DFT results

Task: estimate the DFT-r2SCAN result for tetragonal BaRh2GeSb in #107.
Answer: V/N 23.4 Å³ per atom

Task: estimate the DFT-PBE result for orthorhombic CsU2Bi2 in #63.
Answer: V/N 38.7 Å³ per atom

Experiment gives KAuI3 (P21/c) a volume of 39.01 Å³/atom (diffraction).
Q: What does r²SCAN+rVV10 give for KAuI3 in C2/m?
A: The V/N is 38.6 Å³ per atom.

Q: What does r²SCAN+rVV10 give for hexagonal La2Ru2I in #194?
A: The V/N is 28.7 Å³ per atom.

In experiments on LiMnAs (P4/nmm), the volume is 18.72 Å³/atom (diffraction).
Q: What does DFT-r2SCAN give for tetragonal LiMnAs in #131?
A: The V/N is 17.8 Å³ per atom.

Q: What does DFT-r2SCAN give for tetragonal TlPb2F5 in #140?
A: The V/N is 18.7 Å³ per atom.

Task: estimate the DFT-r2SCAN result for orthorhombic Y3Ge5.
Answer: V/N 21.5 Å³ per atom

Experiment gives SrTl (Pm-3m) a volume of 32.58 Å³/atom (diffraction).
Q: What does DFT-r2SCAN give for cubic SrTl in #221?
A: The V/N is 33.6 Å³ per atom.

In the lab, Ag2PbO2 (C2/c) shows a volume of 17.30 Å³/atom (diffraction).
Q: What does DFT-r2SCAN give for monoclinic Ag2PbO2 in #15?
A: The V/N is 17.7 Å³ per atom.

Q: What does r²SCAN+rVV10 give for orthorhombic Tl4ZnTe3 in #45?
A: The V/N is 32.2 Å³ per atom.

Q: What does r²SCAN+rVV10 give for triclinic NaNi2TeO6 in #1?
A: The V/N is 10.5 Å³ per atom.

Q: What does DFT-r2SCAN give for hexagonal ScMgAg in #189?
A: The V/N is 20.7 Å³ per atom.

Task: estimate the r²SCAN+rVV10 result for orthorhombic RbNaPtTe2 in #59.
Answer: V/N 30.5 Å³ per atom

Task: estimate the DFT-r2SCAN result for K2PtTe2 in Immm.
Answer: V/N 32.7 Å³ per atom

Q: What does DFT-PBE give for orthorhombic TmNiBe2 in #63?
A: The V/N is 14.1 Å³ per atom.

Q: What does DFT-r2SCAN give for rhombohedral Rb2LiVCl6 in #166?
A: The V/N is 25.1 Å³ per atom.